1. TaPt6Sn (P4/mmm), under biaxial strain of -1.5% in the (001) plane: DFT (r2SCAN) computed band gap E_g 0.00 eV
2. ZnPb3S3Se (Pmmm): DFT-PBEsol computed band gap E_g 0.00 eV
3. L12 Pt3Ga, under +6.75% shear between [110] and [001]: hybrid DFT (HSE06) computed band gap E_g 0.00 eV
4. CaMg5ZnCu (C2/m): HSE12s computed band gap E_g 0.00 eV
5. YCuSnS3 (P21/m): DD-RSH-CAM+SOC computed band gap E_g 2.25 eV
6. IrPd3 (Pm-3m), on the lattice of IrRh3: DFT-PBEsol computed band gap E_g 0.00 eV
7. Pd7Sn3 (C2/m), under biaxial strain of +2% in the (001) plane: HSE03 computed band gap E_g 0.00 eV
8. InGaAl3Sb5 (R3m), R3m order with 7% unlike pairs: hybrid DFT (HSE06) computed band gap E_g 0.72 eV
9. C2H6Hg2O6S2 (C2/c), at 6 GPa: r²SCAN+D4 computed band gap E_g 3.38 eV
10. BaLaBiZrO6 (R3): vdW-DF-cx computed band gap E_g 3.24 eV
11. Ti6Al2O (P-3m1), at 6 GPa: hybrid DFT (HSE06) computed band gap E_g 0.00 eV
12. InGa5P3As3 (Pmm2): MN12-SX computed band gap E_g 1.49 eV
13. W6NiGa (Pm-3), +3.6% biaxial strain in the (110) plane: hybrid DFT (HSE06) computed band gap E_g 0.00 eV
14. PtAl3 (P63/mmc): DFT-PBEsol computed band gap E_g 0.00 eV
15. Ta2Mo2CN3 (P3m1), +1% uniaxial strain along [0001]: SCAN computed band gap E_g 0.00 eV
16. YCoZn4 (F-43m), under an applied pressure of 5 GPa: hybrid DFT (HSE06) computed band gap E_g 0.00 eV
17. Mn7Pd9 (I4/mmm), under biaxial strain of +2.4% in the (110) plane: DFT (r2SCAN) (remark: not the ground state) computed band gap E_g 0.00 eV
18. B6PBi3Sb2 (P3m1), uniaxial strain ε = +1.6% along [1-100]: vdW-DF2 computed band gap E_g 0.00 eV
19. PbZn2SnSe4 (Pmmm), on the lattice of PbZn2SnS4: DFT (r2SCAN) computed band gap E_g 0.00 eV
20. Cu2ZnSnS4 (Fmm2): PBE0-1/3 computed band gap E_g 2.49 eV
21. CoCu3C6N6 (P-31m), in the unit cell of CoAg3C6N6: RS-DDH computed band gap E_g 4.85 eV
22. NbSn2 (P6422): AM05 computed band gap E_g 0.00 eV [experiment: NbSn2 (Fddd): band gap = 0 eV (a metal, no gap)]
23. In2O2ClBr (Pmm2), in the unit cell of Tl2O2ClBr: GW (G₀W₀@HSE06) computed band gap E_g 4.25 eV
24. In2BiSb (P21/m): HSE12s computed band gap E_g 0.00 eV
25. Fe3CoPdIr (P3m1): HISS computed band gap E_g 0.00 eV
26. La2Co2Ga (R-3m): hybrid DFT (HSE06) computed band gap E_g 0.00 eV
27. Pd4Ag3Al (I4/mmm): N12 computed band gap E_g 0.00 eV
28. BaLaFeBiO6 (Cm): hybrid DFT (HSE06) computed band gap E_g 0.00 eV
29. CO2 (R-3c), under an applied pressure of 2 GPa: HSE06+D3 computed band gap E_g 8.55 eV
30. YCoIr4 (Cmmm), under an applied pressure of 5 GPa: DFT (r2SCAN) computed band gap E_g 0.00 eV
31. In4Al2Sb3As3 (P-4m2), in the unit cell of In4Ga2Sb3As3: DFT (LDA) computed band gap E_g 0.00 eV
32. B2 PdAl (Pm-3m), +1.6% biaxial strain in the (001) plane, other dimensions held: DFT-PBEsol computed band gap E_g 0.00 eV